Simulation summary

compound, symmetry, method, remark, result, experiment
lithium metasilicate, "Cmc2₁, #36", DD-r2SCANH, -, excess of the smallest direct bandgap over the fundamental bandgap at the DD-r2SCANH level 0.35 eV, -
HgAsO₃, "P6₃/mcm, #193", r2SCAN+rVV10, -, average volume per atom 15.6 Å³ per atom, -
LiAl(CN2)2, Pbcn, r2SCAN+D4, -, crystallographic density Dx 2.43 g/cc; energy above the convex hull of competing phases -13 meV atom⁻¹, -
Ba₃B₂S₆, "R-3c, #167", r2SCAN+rVV10 with independent particles and HSE06's gap, -, ε∞ (IPA) 4.45; reciprocal dispersive power 19.7; polarization anisotropy of the absorption onset 0.07 eV; abs. coeff. (589 nm) 0.00 per μm, -
BaNd₃ON₃, "P4/mmm, #123", DFT (r2SCAN), -, average volume per atom 18.2 Å³ per atom, -
MgZn2-type YbCd₂, -, "phonons alone in r2SCAN, at 300 K", -, r2SCAN electron mean free path at 300 K 10.1 nm, -
Li₇Cu₄Si₄, "P-43m, #215", DFT (r2SCAN), -, optical transmission window width above the lowest-energy plasmon 0.34 eV; hyperbolic bandwidth 0.00 eV; CIELAB chroma 70; lightness L* 92; a* (CIE 1976 L*a*b*) -14; color coordinate b* 68, -
Cs₂CaI₄, "I4/mmm, #139", r2SCAN+rVV10, -, crystallographic density Dx 3.87 g/cc; energy above the convex hull of competing phases 28 meV atom⁻¹; cohesive energy per atom 3.18 eV/atom, -
TbRu₂Sb, "Fm-3m, #225", DFT (r2SCAN), -, average volume per atom 17.6 Å³ per atom, -
AgNbSe2, P63/mmc, DFT (r2SCAN), -, average volume per atom 20.0 Å³ per atom, -
NH₄CdCl₃, "Pnma, #62", r2SCAN+rVV10, -, crystallographic density Dx 3.01 g/cc; energy above the convex hull of competing phases -7 meV atom⁻¹; cohesive energy per atom 3.11 eV/atom, density 2.93 g/cm³
ScGa₃Al₂, "P4mm, #99", DFT (r2SCAN), -, E_f -0.32 eV/atom, -
rock-salt lead telluride, -, DFT (r2SCAN), without LO-TO splitting, maximum zone-center phonon frequency (no LO-TO splitting) 18 cm^-1, "highest zone-centre phonon 25.81 cm⁻¹ (rocksalt, single crystal, 100 K, inelastic neutron scattering)"
ScZrTe4Br, Pmm2, r2SCAN+rVV10, -, average volume per atom 32.2 Å³ per atom, -
Li₃Au, "Fm-3m, #225", DFT (PBEsol), -, phonon-limited electrical resistivity at 300 K in the lowest-resistivity direction 23.09 uOhm cm; electrical resistivity anisotropy ratio (max/min) 1.00; Ziman resistivity ρe-ph at T = 77 K 4.53 uOhm cm; phonon-limited (1/ρ)(dρ/dT) at T = 300 K 0.36 % per K; τ_Drude(300 K) 6.0 fs; unscreened plasma energy ħω_p calculated with the PBEsol functional 5.94 eV, -
BaHf₄Se₈, "R-3m, #166", DFT (r2SCAN), -, Fermi velocity (RMS average) 5.22 10⁵ m/s; intermediate-to-minimum plasma frequency ratio 4.9, -